First-principles data

| formula | symmetry | case | functional | result | experiment |
|---|---|---|---|---|---|
| PdNiSi2 | Pmn21, no. 31 | under uniaxial strain of +1% in the [001] direction | MACE-MPA-0 (machine-learned potential) | energy relative to the unstrained structure 0.600 meV/atom; uniaxial stress (+ tensile, − compressive) 1.435 GPa | - |
| CuAu-ordered Ga0.5Al0.5As | P-4m2, no. 115 | - | PBE | mass density 4.325 g/cm3; mean distance to the closest neighbouring atom 2.484 Å; lattice parameter along the a axis 4.065 Å; c-axis lattice parameter 5.728 Å; As-site bond length averaged over the 4 nearest neighbours 2.486 Å | - |
| Cs2CuInCl6 | Fm-3m, no. 225 | - | PBE | mean atomic volume 27.8 Å³/atom | - |
| Ta2Nb4C3 | C2/m, no. 12 | 50% unlike-species pairs, C2/m ordering | MACE-MPA-0 (machine-learned potential) | Hill-averaged shear modulus G_H 98.78 GPa; Hill-averaged Young's modulus 262.1 GPa; Poisson's ratio ν_H in the Hill approximation 0.327; aggregate compressional wave velocity V_P 6.146 km s⁻¹; transverse sound velocity v_t of the polycrystalline aggregate 3.119 km s⁻¹; θ_D from elastic constants 432.0 K | - |
| wurtzite GaSb | P63mc | +2.25% shear strain between [1-100] and [11-20] | PBEsol | energy relative to the unstrained structure 1.335 meV/atom; shear stress σ_s 0.689 GPa | - |
| NbAs | I41md, no. 109 | under uniaxial strain of +3.6% in the [001] direction | PBEsol | mean ε_trans -0.987 % | - |
| fluorite CdF2 | Fm-3m, no. 225 | - | PBEsol | lowest zone-center optical phonon frequency (negative if imaginary) 223.3 cm-1; ε_∞ (isotropic average) 2.867; orientationally averaged refractive index in the long-wavelength limit 1.693; birefringence n_∥ − n_⊥ relative to the optic axis 0.000 | electronic permittivity = 2.4 (fluorite, 80 K), refractive index = 1.5726 (at 632.8 nm) |
| TaNbP2 | Cm | - | PET-MAD-S 1.6 (machine-learned potential) | mean atomic volume 15.8 Å³/atom | - |